Calculations on FePtO4 in I41md with r2SCAN+U yield a total magnetic moment per atom of 0.17 μB/atom.

Calculations on rhombohedral Sc7NiBr12 in R-3 with r2SCAN+rVV10 yield a total magnetic moment per atom of 0.05 μB/atom.

With r2SCAN meta-GGA, we obtain for MnAgAl2 in P4/mmm a total magnetic moment per atom of 0.00 μB/atom.

With r2SCAN meta-GGA, we obtain for tetragonal Cu3Ni4V in I4/mmm a total magnetic moment per atom of 0.00 μB/atom.

In experiments on Co2YbSi2 (I4/mmm), the saturation moment per atom is 0.136 μB (in a saturating field, along c, 0.05 K, Faraday magnetometry). With r2SCAN meta-GGA, we obtain for tetragonal Co2YbSi2 in I4/mmm a total magnetic moment per atom of 0.07 μB/atom.

Calculations on AgV6O15 in P-1 with r2SCAN+U yield a total magnetic moment per atom of 0.05 μB/atom.

Calculations on BaNpNbO6 in P-31c with r2SCAN meta-GGA yield a total magnetic moment per atom of 0.22 μB/atom.

Calculations on tetragonal CuNiTi4 in P4/mmm with r2SCAN meta-GGA yield a total magnetic moment per atom of 0.00 μB/atom.

Calculations on orthorhombic Cu2Pt3Cr in Cmmm with r2SCAN meta-GGA yield a total magnetic moment per atom of 0.00 μB/atom.

Calculations on monoclinic HfU2Li3S6 in C2/m with r2SCAN meta-GGA yield a total magnetic moment per atom of 0.00 μB/atom.

With r2SCAN+rVV10, we obtain for monoclinic C10H8Cl2CuN2 in C2/c a total magnetic moment per atom of 0.04 μB/atom.

Calculations on Y6NiAl2 in P-62m with r2SCAN meta-GGA yield a total magnetic moment per atom of 0.34 μB/atom.

Calculations on Eu2Mn5Al12 in R-3m with r2SCAN meta-GGA yield a total magnetic moment per atom of 1.15 μB/atom.

In experiments on Co2FeSn (Fm-3m), the saturation moment per atom is 1.295 μB (film, 5 K, magnetometry). With r2SCAN meta-GGA, we obtain for Heusler Co2FeSn in Fm-3m a total magnetic moment per atom of 1.50 μB/atom.

Calculations on Na3Cr3USe8 in R-3m with r2SCAN meta-GGA yield a total magnetic moment per atom of 0.73 μB/atom.

Calculations on tetragonal AgNiSr2N in P4/mmm with r2SCAN meta-GGA yield a total magnetic moment per atom of 0.07 μB/atom.

With r2SCAN+U, we obtain for triclinic Mn6O5F7 in P1 a total magnetic moment per atom of 1.39 μB/atom.

Calculations on Rb2Cu2MnS4 in P42/mcm with r2SCAN meta-GGA yield a total magnetic moment per atom of 0.33 μB/atom.

With r2SCAN meta-GGA, we obtain for monoclinic PuTl2Li2S4 in C2/m a total magnetic moment per atom of 0.44 μB/atom.

With r2SCAN meta-GGA, we obtain for tetragonal NpLaO2Cl2 in P4mm a total magnetic moment per atom of 0.00 μB/atom.

With r2SCAN+U+rVV10, we obtain for orthorhombic FeI3Br4 in Imm2 a total magnetic moment per atom of 0.00 μB/atom.

With r2SCAN meta-GGA, we obtain for cubic VNa8P4 in Fd-3m a total magnetic moment per atom of 0.08 μB/atom.

With r2SCAN meta-GGA, we obtain for orthorhombic NbPuCsO6 in Imma a total magnetic moment per atom of 0.00 μB/atom.

Calculations on monoclinic EuGeP2O8 in C2/m with r2SCAN meta-GGA yield a total magnetic moment per atom of 0.58 μB/atom.